Computed values

HSE06@PBE gives Ga₂Se₃ (Cc) (same cell size and shape as Ga₂S₃) a calculated lowest direct bandgap of 1.913 eV. In the lab, unstrained Ga2Se3 (α, sphalerite, F-43m) shows a smallest direct gap of 2.1 eV.

r2SCAN gives YNbO4 (Cmmm) (at 7.5 GPa) a calculated lowest direct bandgap of 2.904 eV. Experimentally, YNbO4 (monoclinic fergusonite, C2/c) at ambient pressure has a band gap of 4.55 eV (powder, UV-vis diffuse reflectance).

LDA predicts that Mg₂SnSiN₄ (C2) (at 4 GPa) has a calculated lowest direct bandgap of 2.597 eV.

PBE+D3 predicts that Na4B2O5 (C2/c) (+1% biaxial strain in the (100) plane) has a calculated lowest direct bandgap of 3.657 eV.

PBE gives rock salt LiBr (Fm3̄m) (at 1 GPa) a calculated lowest direct bandgap of 4.967 eV. Measurements on LiBr (rock salt, Fm-3m) at ambient pressure find a band gap of 7.6 eV (mostly low-temperature values).

PBE predicts that pyrite-type MgO₂ (+1% biaxial strain in (110), no Poisson relaxation) has a calculated lowest direct bandgap of 3.709 eV. Experimentally, MgO2 (Pa-3) has an optical gap of 4.41 eV (nanostructure, UV-Vis absorption).

PBE gives CdInGaO₄ (Imma) a calculated lowest direct bandgap of 1.027 eV.

LDA gives rock salt AgBr a calculated lowest direct bandgap of 2.559 eV. As measured, AgBr (phase not stated) has a smallest direct gap of 4.44 eV (4.2 K, exciton peak plus binding energy, optical absorption).

HSEsol gives BiAlO3 (R32) a calculated lowest direct bandgap of 2.104 eV.

LDA predicts that PbSe (Cmcm) (at 3 GPa) (remark: doubtful: the k-points may have missed a band edge, or a crossing of bands) has a calculated lowest direct bandgap of 0.552 eV. Measurements on PbSe (rocksalt, Fm-3m) at ambient pressure find a smallest direct gap of 0.29 eV (300 K, direct).

revPBE+SOC gives a 2D sheet of Sb₂Se₂Te (isotropic in-plane strain of +1.5%) a calculated lowest direct bandgap of 0.762 eV.

r2SCAN predicts that a 2D sheet of InGaSSe has a calculated lowest direct bandgap of 1.755 eV.

HSE06@PBE gives GaAlN₂ (P3m1) (+1% isotropic strain within the (0001) plane) a calculated lowest direct bandgap of 4.006 eV.

PBE predicts that Cd4Se3S (P-43m) has a calculated lowest direct bandgap of 0.649 eV.

LAK gives a 2D sheet of SnSSe a calculated lowest direct bandgap of 1.738 eV.

mBJ predicts that Zn₂SSe (P3m1) (+1% isotropic strain within the (0001) plane) has a calculated lowest direct bandgap of 2.994 eV.

GLLB-SC gives a sheet of ZrCl2 a calculated lowest direct bandgap of 1.164 eV.

HSE06@PBE gives rock salt SrS a calculated lowest direct bandgap of 4.062 eV. In experiments on SrS (Fm-3m), the smallest direct gap is 4.83 eV (NaCl structure, 2 K, at X).

PBE predicts that a 2D sheet of LaLuGeI₂ (isotropic in-plane strain of -1.2%) has a calculated lowest direct bandgap of 0.395 eV.

GFN1-xTB (tight binding) predicts that SnSi₃C₄ (Amm2) (uniaxial ε_[100] = +1.6%, ε_⊥ = 0) has a calculated lowest direct bandgap of 1.889 eV.

RPBE predicts that RhF3 (R-3c) has a calculated lowest direct bandgap of 0.855 eV.

r²SCAN+D3(BJ) gives Sc₂AlGaSiO₈ (Cm) (+1% isotropic strain within the (010) plane) a calculated lowest direct bandgap of 4.285 eV.

GLLB-SC gives GaAlAs₂ (P3m1) a calculated lowest direct bandgap of 1.742 eV.

r²SCAN+D3(BJ) predicts that PbHgS2 (R3m) has a calculated lowest direct bandgap of 1.416 eV.

WC gives orthorhombic Ba₂In₂O₅ (uniaxial strain ∥ [100]: -1%) a calculated lowest direct bandgap of 1.077 eV. Experiment gives Ba2In2O5 (Ima2) an optical gap of 2.94 eV (at an unstated temperature, by diffuse reflectance spectroscopy, on a polycrystal).

HSE06 predicts that InGa₂P₂Sb (I4̄m2) (same cell size and shape as InGa₂As₂Sb) has a calculated lowest direct bandgap of 0.594 eV.

PBE0@PBE predicts that Lu₂Si₂O₇ (C2/m) (uniaxial strain ∥ [100]: +1.2%) has a calculated lowest direct bandgap of 7.378 eV. Experiment gives unstrained Lu2Si2O7 (C2/m) an optical gap of 7.15 eV (10 K, exciton peak in synchrotron VUV luminescence excitation).

HSE06@PBE predicts that β-K₂Hg₃Ge₂S₈ (uniaxial strain ∥ [100]: -3%) has a calculated lowest direct bandgap of 3.046 eV.

PBE0 predicts that NaKHgTe₂ (P4̄m2) has a calculated lowest direct bandgap of 1.160 eV.

PBE predicts that a 2D sheet of AuCl has a calculated lowest direct bandgap of 2.242 eV.

r²SCAN+D3(BJ) gives a 2D sheet of BiInTe₃ a calculated lowest direct bandgap of 1.244 eV.

r2SCAN predicts that Pb2TiSnO6 (Pmm2) has a calculated lowest direct bandgap of 2.736 eV.